compound & space group & system & theory & remark & result & observed \\
\hline
GeSi2O6 & C2, #5 & +2.4% [001] uniaxial strain & DFT (PBE) & - & electron effective mass m* 0.53 m_e & - \\
ZrCo6Ge3Si3 & P-6m2, #187 & - & SevenNet-0 (machine-learned potential) & - & polycrystalline shear modulus in the Voigt-Reuss-Hill approximation 61.16 GPa; VRH-averaged elastic modulus E 166.8 GPa; elastic stiffness c11 264.1 GPa; elastic stiffness c12 156.8 GPa; elastic stiffness c13 146.9 GPa; elastic stiffness c33 442.5 GPa & - \\
La2AgAl & P4/mmm, #123 & at p = 6 GPa & DFT-LDA & - & mean carrier speed at the Fermi energy 3.492 10⁵ m/s & - \\
BaPd2Bi2 & P4/mmm, #123 & - & DFT (r2SCAN) & - & average volume per atom 27.8 Å^3/atom & - \\
H2NiO2 & P-3m1 & started as P-3m1 & r2SCAN+rVV10 & - & magnetic moment per atom 0.40 μ_B/atom & - \\
Nb3MoSe8 & Pmm2, #25 & (010) in-plane biaxial strain of -3% & rev-vdW-DF2 & - & lattice parameter along the a axis 3.314 angstrom; b-axis length 13.03 angstrom; lattice parameter c 5.745 angstrom; volumetric mass density 6.736 g/cc; average distance from each atom to its closest neighbor 2.567 angstrom; distance from molybdenum to the closest atom in its first coordination shell 2.544 angstrom & - \\
ordered Ta0.5Nb0.5N & Pmm2, #25 & (010) in-plane biaxial strain of +1% & DFT (PBE) & - & energy difference ΔE with respect to the unstrained lattice 4.683 meV atom⁻¹; average of the two in-plane principal stresses (tension taken as positive) 7.046 GPa & - \\
BiSbTe3 & R3m, #160 & - & DFT-LDA & - & polycrystalline shear modulus in the Voigt-Reuss-Hill approximation 25.77 GPa; VRH-averaged elastic modulus E 64.15 GPa; elastic stiffness c11 83.47 GPa; elastic stiffness c12 21.40 GPa; elastic stiffness c13 29.58 GPa; elastic stiffness c33 53.55 GPa & - \\
Na6O2BrI & P4/mmm & +1% biaxial strain in the (100) plane & hybrid DFT (HSE06) & - & calculated VBM–CBM gap 3.17 eV & - \\
V4Co7Ge6 & Im-3m, #229 & cell parameters taken from Ti4Co7Ge6 & DFT-LDA & - & magnetic moment per atom 0.29 μ_B/atom & - \\
OsIrS4 & P2/m, #10 & - & DFT (PBE) & - & calculated VBM–CBM gap 0.00 eV & - \\
ordered Mg0.5Zn0.5O & Pmn21, #31 & -0.8% [001] uniaxial strain & r2SCAN+rVV10 & - & energy difference ΔE with respect to the unstrained lattice 0.240 meV atom⁻¹; stress along the uniaxial loading direction (positive for tension) -0.853 GPa & - \\
Mg2CdHgTe4 & Cm & - & mBJ & - & electron effective mass m* 0.20 m_e & - \\
ordered In0.5Ga0.5P0.5Sb0.5 & Pmm2, #25 & - & DFT (PBE) & without LO-TO splitting & highest optical phonon frequency at Γ 298 cm^-1 & - \\
Cu2HgSiSe4 & I-4, #82 & - & hybrid DFT (HSE06) & - & calculated VBM–CBM gap 1.07 eV & - \\
Hf3W3C5 & Cm, #8 & +1.5% equibiaxial strain in (001), other strain components zero & r2SCAN+SOC & - & DOS near EF (about ±0.4 eV) 0.359 states/eV per atom & - \\
Nb2W2Mo & C2/m, #12 & (001) in-plane biaxial strain of -1% & PET-OMAD-S (machine-learned potential) & - & average volume per atom 16.1 Å^3/atom & - \\
Si2CO6 & C2, #5 & (001) in-plane biaxial strain of -0.5% & PBE0@PBE & - & calculated Eg (direct) 9.457 eV & - \\
ordered CdS0.75Se0.25 & Amm2, #38 & +3% [010] uniaxial strain & Stillinger-Weber (force field) & - & energy difference ΔE with respect to the unstrained lattice 6.586 meV atom⁻¹; stress along the uniaxial loading direction (positive for tension) 2.751 GPa & - \\
Ga2Te3 & Cc, #9 & - & DFT (PBE) & - & average volume per atom 32.8 Å^3/atom & - \\
InGaAlAs3 & P3m1, #156 & - & DFT (PBE) & - & average volume per atom 25.6 Å^3/atom & - \\
ordered In0.5Al0.5N & Pna21, #33 & - & MACE-MPA-0 (machine-learned potential) & - & average volume per atom 13.0 Å^3/atom & - \\
bcc Ru & - & - & DFT (PBEsol) & doubtful: the cell is unstable against strain in DFT & elastic stiffness c11 61.03 GPa; elastic stiffness c12 436.9 GPa; elastic stiffness c44 197.6 GPa & - \\
wurtzite BeS & P63mc & - & GW (G₀W₀@PBE) & - & calculated Eg (direct) 6.593 eV & - \\
GaN & P63/mmc, #194 & - & GW (G₀W₀@PBEsol) & - & calculated VBM–CBM gap 2.42 eV & GaN (phase not stated): band gap 3.4 eV (direct, approximate) \\
Cd4SnS3Te2 & I4mm, #107 & - & DFT-LDA & - & DOS near EF (about ±0.2 eV) 0.208 states/eV per atom & - \\
NaSb & P21/c, #14 & -2.4% equibiaxial strain in (100), other strain components zero & DFT (r2SCAN) & - & average distance from each atom to its closest neighbor 3.009 angstrom; distance from sodium to the closest atom in its first coordination shell 3.165 angstrom; maximum distance from Na to its first-shell neighbors 3.589 angstrom & - \\
SrF2 & Pnma, #62 & - & mBJ & - & calculated VBM–CBM gap 9.91 eV & - \\
ordered Cd0.75Hg0.25S0.75Se0.25 & Pm, #6 & - & DFT (PBEsol) & - & B0 58 GPa & - \\
AlIn3PSb3 & R3m & - & DFT (PBEsol) & - & lowest optical-branch frequency at the BZ center (negative for an imaginary mode) 39.09 cm^-1 & - \\
YCo5 & P6/mmm, #191 & - & DFT (r2SCAN) & - & magnetic moment per atom 1.29 μ_B/atom & saturation moment per atom 1.388 μB \\
BaZrS3 & P3m1 & - & PW91 & doubtful: it includes the strain energy of another functional's geometry & formation energy -1.64 eV atom⁻¹ & - \\